DFT results

We ran PET-MAD-S 1.6 (machine-learned potential) on RbMgInP2 (P-4m2) (remark: without LO-TO splitting) and found that its ω_max(Γ) is 322 1/cm.
In the lab, unstrained CdIn2Te4 (I-42m) shows a highest zone-centre phonon of 169 cm⁻¹ (infrared reflectivity). When defect chalcopyrite CdIn2Te4 (I-4) (-0.8% uniaxial strain parallel to [001]) is calculated with PBEsol (remark: without LO-TO splitting), the ω_max(Γ) is 173 1/cm.
We ran LDA on SnSi3 (P-4m2) (+3% equibiaxial strain in (001)) (remark: without LO-TO splitting) and found that its ω_max(Γ) is 434 1/cm.
We ran PET-MAD-S 1.6 (machine-learned potential) on Y4P2Te3 (P-43m) (remark: without LO-TO splitting) and found that its ω_max(Γ) is 223 1/cm.
We ran vdW-DF on In5NAs4 (I-4m2) (remark: without LO-TO splitting) and found that its ω_max(Γ) is 338 1/cm.
We ran PBEsol on Ge3Si (P3m1) (applied [1-100]–[0001] shear of +5.4%) (remark: without LO-TO splitting) and found that its ω_max(Γ) is 396 1/cm.
We ran SevenNet-0 (machine-learned potential) on Au2ScGaSe4 (P-3m1) (remark: without LO-TO splitting) and found that its ω_max(Γ) is 251 1/cm.
We ran PBEsol on CoPt (Pmma) (remark: without LO-TO splitting) and found that its ω_max(Γ) is 240 1/cm.
In experiments on InN (F-43m), the highest zone-centre phonon is 457 cm⁻¹ (film, Raman scattering). We ran GFN1-xTB (tight binding) on wurtzite InN (-2.25% equibiaxial strain in (10-10)) (remark: without LO-TO splitting) and found that its ω_max(Γ) is 442 1/cm.
We ran PET-OMat-S (machine-learned potential) on Ni3Si (Pm-3m) (+3.6% biaxial strain in the (111) plane) (remark: without LO-TO splitting) and found that its ω_max(Γ) is 305 1/cm.
When beta-Sn3N4 (P6_3/m) is calculated with MACE-MPA-0 (machine-learned potential) (remark: without LO-TO splitting), the ω_max(Γ) is 705 1/cm.
We ran MACE-MPA-0 (machine-learned potential) on AgMg2InSe4 (Cm) (remark: without LO-TO splitting) and found that its ω_max(Γ) is 275 1/cm.
We ran SevenNet-l3i5 (machine-learned potential) on Ga4P3As (P-4m2) (-2.4% equibiaxial strain in (001)) (remark: without LO-TO splitting) and found that its ω_max(Γ) is 338 1/cm.
As measured, Si0.75Ge0.25 (diamond-type random alloy, Fd-3m) has a highest zone-centre phonon of 502 cm⁻¹ (film, 300 K, Raman scattering). When GeSi3 (P-4m2) is calculated with r2SCAN (remark: without LO-TO splitting), the ω_max(Γ) is 494 1/cm.
When MgHgSeTe (R3m) (-1.5% uniaxial strain parallel to [1-100]) is calculated with PBEsol (remark: without LO-TO splitting), the ω_max(Γ) is 252 1/cm.
Measurements on unstrained SiO2 (P42/mnm) find a highest zone-centre phonon of 966.2 cm⁻¹ (Raman). We ran BKS (force field) on orthorhombic tridymite (SiO2) (C2221) (+1.6% uniaxial strain along [100], other dimensions held) (remark: without LO-TO splitting) and found that its ω_max(Γ) is 1270 1/cm.